How well do first-principles methods describe AgIrF7 (Pnma)?

Volume. Measurements give 15.35 Å³/atom (diffraction). Calculations give 15.49 Å³/atom with r2SCAN0 and 16.11 Å³/atom with DFT (r2SCAN).